First-principles data

formula, symmetry, functional, remark, result, expt.
SrPdGa, Pnma, DFT-r2SCAN, -, V/N 22.3 A^3/atom, -
SnNd2CaC, No. 123, DFT-r2SCAN, 4f moments left out, magnetic moment per atom 0.00 μB per atom, -
AlInMgO4, No. 12, "a hybrid's calculation of manganese's light (HSE06 ΔSCF on r2SCAN+U's structure, scaled to measurement)", -, E(²E) of Mn⁴⁺ 1.97 eV, -
PtS6Cl2, No. 14, vdW-DF3-opt2, -, heat of formation -0.20 eV/atom, -
Bi2Mg2Ba, No. 164, DFT-HSE06, -, calculated minimum direct band gap 1.12 eV, -
Nb3Cl7, No. 87, r2SCAN+rVV10, -, V/N 22.2 A^3/atom, Nb3Cl7 (Cmce): volume = 22.77 Å³/atom (diffraction)
SnPbIr, No. 216, DFT-r2SCAN, -, magnetic moment per atom 0.00 μB per atom, -
CuRhAs, No. 129, DFT-r2SCAN, -, V/N 14.0 A^3/atom, -